First-principles data

RhPt5 intermetallic in C2/m, under uniaxial strain of +3.6% in the [100] direction; DFT-HSE06; computed band gap 0.00 eV
ordered BaSe0.75Te0.25 in I4/mmm, under uniaxial strain of +1% in the [110] direction; PBE0; computed smallest direct gap 3.302 eV
LuNbO4 (lutetium niobate) in C2/m; EV93; computed band gap 3.50 eV
Cd2SrBr6 in P-62m; AM05; computed smallest direct gap 1.036 eV
LaRu2As2 in I4/mmm; DFT-PBEsol (remark: without LO-TO splitting); top optical phonon 278 cm⁻¹
ordered Cs0.5KRb0.5AuP in Pm; DFT-PBEsol; energy of formation -0.45 eV per atom
PdPtAg10 intermetallic in C2/m; DFT-HSE06; energy of formation -0.05 eV per atom
ordered Hf0.75Zr0.25 in Pm-3m; DFT-HSE06 (remark: without LO-TO splitting); top optical phonon 140 cm⁻¹
K3TeO4Cl in P-43m; DFT-PBEsol; volume 22.7 Å³ per atom
Nb3Au2 intermetallic in I4/mmm, +1.2% (001) biaxial strain; MACE-MPA-0 (machine-learned potential); lowest optical phonon at the zone centre (negative if imaginary) 86.72 cm⁻¹
rubidium mercury indium bromide RbHgInBr6 in P312, using the CsHgInBr6 cell parameters; DFT-HSE06 (remark: doubtful: a control may not isolate what it is meant to, or may not be quite as described); computed band gap 3.29 eV
beryllium mercury sulfide BeHgS2 in R3m; DFT-PBEsol; transverse speed of sound in a polycrystal 2.207 km/s; elastic Debye temperature 274.4 K
Cs2Na3LiBiAs in Pm; DFT-r2SCAN; energy of formation -0.53 eV per atom
ordered Hg0.25Zn0.75Se0.5Te0.5 in P3m1; r2SCAN+D3(BJ)+SOC; computed band gap 0.00 eV
Ti2ZrNi intermetallic in P4/mmm; rVV10; volume 16.9 Å³ per atom
YTiAl in P4/nmm, on the lattice of YHfAl; WC; density of states within about 0.2 eV of the Fermi level 1.452 states/eV per atom
rubidium gold hydride Rb2AuH5 in I4mm; SevenNet-0+D3(BJ) (machine-learned potential) (remark: doubtful: it relaxed to a cell whose proportions differ from the given one's by over 8%); volume 18.8 Å³ per atom
ThCr2Si2-type GdIr2Si2, +1% (001) biaxial strain; DFT-PBEsol; net moment 0.00 μB per atom
MgAl2Si2 in P-3m1; PET-MAD-S 1.6 (machine-learned potential); volume 19.1 Å³ per atom
AlBN2 in Pmn21, at 4 GPa; vdW-DF3-opt1; computed band gap 4.14 eV
CaPb4Se4S in I4/m; DFT-r2SCAN; volume 28.4 Å³ per atom
ordered Hg0.8Cd0.2S in R3m; DFT-r2SCAN (remark: without LO-TO splitting); top optical phonon 286 cm⁻¹
ordered CaCuP0.5As0.5 in P-6m2, under uniaxial strain of +1.6% in the [1-100] direction; MACE-MPA-0 (machine-learned potential) (remark: without LO-TO splitting); top optical phonon 243 cm⁻¹
CuAu-ordered copper aluminum disulfide; PBEsol+D3; computed smallest direct gap 1.522 eV [experiment: CuAlS2 (I-42d): band gap = 3.49 eV (300 K, optical)]
ZnO (zinc oxide), -0.8% (11-20) biaxial strain; PET-OMAD-S (machine-learned potential); volume 11.7 Å³ per atom [experiment: unstrained ZnO (P63mc): volume = 11.80 Å³/atom (diffraction)]
Ga4AlN2As3 in R3m; DFT-PBEsol; energy of formation -0.19 eV per atom
TiSi2C3 in P3m1; WC (remark: doubtful); hole mass (harmonic mean over directions) 0.740 m_e
silver magnesium gallium selenide AgMg2GaSe4 in I-42m; PET-OMat-S (machine-learned potential) (remark: without LO-TO splitting); top optical phonon 270 cm⁻¹
Ga4As2BiP in I-4; PET-OMat-S (machine-learned potential); lowest optical phonon at the zone centre (negative if imaginary) 62.11 cm⁻¹
Zr2NbMo3 intermetallic in R-3m; PET-OMAD-S (machine-learned potential) (remark: without LO-TO splitting); top optical phonon 309 cm⁻¹
C15 LaIr2, using the NdIr2 cell parameters; DFT-r2SCAN (remark: without LO-TO splitting); top optical phonon 210 cm⁻¹
Cu2CdSiS2Te2 in Fmm2; DFT-PBEsol; mean electron mass 0.14 electron masses